First-principles data

BeCdSn2P4 in I-4 by r²SCAN -> largest eigenvalue of κ_lat (r2SCAN, phonon BTE, T = 300 K) 18.64 W/mK
chalcopyrite magnesium silicon phosphide in I-42d by HSE -> computed smallest direct gap 2.00 eV [measured: band gap 2.34 eV (chalcopyrite, UV-vis-NIR transmittance)]
Nb2Se3 in P2_1/m, (10-1) face by r2SCAN+rVV10 -> vacuum work function 4.84 eV
BaO2Tl2 in R-3m by r2SCAN+rVV10 -> magnetization M 0.00 μB per atom
γ-Fe2O6W by r2SCAN+U, with HSE06's ε∞ -> static k value 40.2
Al5Cu5Sr2 in Amm2 by phonons alone in r2SCAN, at 300 K -> electron λ_mfp (300 K, r2SCAN, any SOC correction applied) 8.1 nm, phonon contribution to the electrical resistivity at 300 K at the r2SCAN level, with any spin-orbit coupling (SOC) correction included 32.97 micro-ohm cm
Ag6Ca3Sn5 in Immm by r2SCAN+rVV10 -> bulk modulus 68 GPa
FeSiW in F-43m by strained cells' stresses (r2SCAN) -> longitudinal elastic constant supplied to AMSET 435 GPa
AgHfRbSe3 in Cmcm, (130) face by r2SCAN+rVV10 -> surface energy γ 0.42 J/m²
Cu2Er2Pb in P4/mbm by r2SCAN, for the best-conducting or the mean polarisation (remark: above a zero of ε1 at 2.70 eV that is too damped to count) -> energy of the first plasmon for the polarisation of highest conductivity or averaged over polarisations 13.76 eV
Cr2Se3 in P-31c by r²SCAN -> magnetization M 1.20 μB per atom
BiO3Sr in P2_1/c by HSE -> highest Γ-point phonon frequency without LO–TO splitting (HSE06) 588 cm-1, HSE06 integrated intensity of the strongest infrared band 462 km/mol per formula unit, total IR intensity per unit volume (HSE06) 67.46 km/mol per Å³, strongest IR line intensity normalized to the sum of all IR intensities, calculated with HSE06 9 %